Computed values

An ultrathin sheet of MoSe₂ (on the lattice of MoS2) was studied in RPBE, where its ionization potential (IP) equals 5.14 eV.

hexagonal V₂NbN₃ (P6̄) (+0.75% biaxial strain in the (0001) plane) was studied in r2SCAN, where its volume equals 10.2 Å3/atom.

Within PBE+D3(BJ), trigonal Ta₃NbS₇Se (P3m1) (+3% biaxial strain in the (0001) plane) is found to have a volume of 19.6 Å3/atom.

trigonal LaAlO₃ (P3m1) was studied in PBE, where its volume equals 12.9 Å3/atom. Experimentally, LaAlO3 (Pm-3m) has a volume of 11.08 Å³/atom (diffraction).

Within PBEsol, tetragonal NaScO₂ (I4₁/amd) (at 1.5 GPa) is found to have a lowest zone-center optical phonon frequency (negative if imaginary) of 127.1 cm⁻¹, a relative permittivity ε_r (electronic contribution, averaged over directions) of 4.223, a static refractive index n(0) averaged over directions of 2.055 and a birefringence Δn (n_e − n_o) of 0.011.

Within r2SCAN, K2Fe3SnF12 (C2/m) is found to have a calculated gap between occupied and unoccupied bands at the sampled k-points (may overestimate the band gap, reported as 0 below 0.1 eV) of 0.00 eV.

Within SevenNet-0 (machine-learned potential), Mg2HfTiO6 (Fm-3m) is found to have an E_f of -2.58 eV atom⁻¹.

MgCd2Zn2Te5 (Imm2) was studied in LDA, where its orientationally averaged effective hole mass (harmonic average) equals 0.203 m_0.

Within SevenNet-l3i5+D3(BJ) (machine-learned potential), orthorhombic GaAl₂N₃ (Immm) (-2% biaxial strain in the (001) plane) is found to have a volume of 8.4 Å3/atom.

orthorhombic In₂GaAs₃ (Imm2) (on the lattice of In2GaSb3) was studied in rev-vdW-DF2, where its calculated band gap equals 0.00 eV.

monoclinic V₃Mn₃Sn₂ (Pm) was studied in r2SCAN (remark: doubtful: it includes the strain energy of another functional's geometry), where its E_f equals -0.04 eV atom⁻¹.

Within PBEsol, trigonal Sc₂InGaO₆ (P3̄m1) is found to have a lowest zone-center optical phonon frequency (negative if imaginary) of 68.91 cm⁻¹ and a relative permittivity ε_r (electronic contribution, averaged over directions) of 4.783.

Within r2SCAN, tetragonal Hf₃Nb₂O₁₀ (I4/mmm) (+2.4% biaxial strain in the (001) plane) is found to have a lattice constant a of 3.638 Å, a c lattice constant of 24.65 Å, a crystallographic density D_x of 8.972 g/cm^3, an average nearest-neighbour interatomic distance of 2.192 Å, a minimum distance from O to its nearest neighbors of 2.183 Å and a longest O bond length in the first coordination shell of 2.572 Å.

monoclinic TiTaVSi₆ (P2) (+2% biaxial strain in the (100) plane) was studied in PBEsol, where its volume equals 14.1 Å3/atom.

Within revPBE, trigonal Cu₆S₅Te (P3m1) is found to have a volume of 19.7 Å3/atom.

Within PET-OMat-S (machine-learned potential), rhombohedral SrZrPd₂As₂ (R3m) is found to have a volume of 22.5 Å3/atom.

orthorhombic Pb₄TeSeS₂ (Fmm2) was studied in PBEsol, where its crystallographic density D_x equals 7.463 g/cm^3, its average nearest-neighbour interatomic distance equals 2.934 Å, its lattice constant a equals 7.391 Å, its b lattice parameter equals 9.430 Å, its c lattice constant equals 14.04 Å and its average Pb-site bond length (first coordination sphere) equals 3.243 Å.

Within rSCAN, cubic SrTiO3 (Pm-3m) (-3% uniaxial strain along [111]) is found to have an orientationally averaged effective hole mass (harmonic average) of 1.176 m_0.

Within PET-OMAD-S (machine-learned potential), orthorhombic ordered HgSe₀.₈Te₀.₂ (Imm2) is found to have a volume of 29.9 Å3/atom.

Within optB86b-vdW, trigonal Mo₃VS₅Se₃ (P3m1) is found to have a net spin moment of 0.06 μB per atom.

Within PBEsol, NaLiO (F-43m) is found to have a calculated band gap of 2.84 eV.

Within PBEsol, orthorhombic BaCdSn₂ (Amm2) is found to have a crystallographic density D_x of 6.112 g/cm^3, an average nearest-neighbour interatomic distance of 3.097 Å, a lattice constant a of 4.418 Å, a b lattice parameter of 4.496 Å, a c lattice constant of 13.33 Å and a mean distance d_avg of the 9 nearest atoms from the Ba site of 3.700 Å.

Within PBE, NbMoRuCo (Pmmm) (-2.4% biaxial strain in the (001) plane) is found to have a volume of 14.2 Å3/atom.

trigonal Cs₂PtC₂ (P3̄m1) was studied in r2SCAN, where its lowest zone-center optical phonon frequency (negative if imaginary) equals 26.81 cm⁻¹.

Within PET-OMAD-S (machine-learned potential), tetragonal TaSiAs (P4/nmm) (-0.5% biaxial strain in the (001) plane) is found to have a volume of 15.7 Å3/atom. In experiments on unstrained TaSiAs (P4/nmm), the volume is 16.03 Å³/atom (diffraction).

Within LDA, trigonal ordered Al₀.₅Ga₀.₅As (P3m1) is found to have an orientationally averaged effective hole mass (harmonic average) of 0.163 m_0.

Within r²SCAN0, tetragonal HfTiSi₂O₈ (I4̄m2) is found to have a calculated band gap of 5.12 eV.

Within r²SCAN+rVV10, monoclinic Ti₃Ni₃Al₂ (Pm) (+2% biaxial strain in the (001) plane, other dimensions held) is found to have a N(E) within ~0.2 eV of E_F of 0.868 states/eV per atom.

hexagonal CdS (P6₃mc) (at 12 GPa) was studied in PBE+D3(BJ), where its calculated band gap equals 1.44 eV. As measured, CdS (phase not stated) at ambient pressure has a band gap of 2.42 eV (direct, bulk).

CoNi4Si10 (C2/m) (+1% biaxial strain in the (001) plane) was studied in PBE, where its volume equals 13.4 Å3/atom.

Within PET-OMat-S (machine-learned potential), hexagonal Ru₂IrNi (P6̄m2) is found to have an E_f of 0.08 eV atom⁻¹.

Within PBE, an ultrathin sheet of CaSnO₂ (+0.8% biaxial strain in its plane) is found to have an average nearest-neighbour interatomic distance of 2.158 Å, a vertical distance between the top and bottom atoms of 2.034 Å, a minimum distance from Sn to its nearest neighbors of 2.116 Å and a longest Sn bond length in the first coordination shell of 2.350 Å.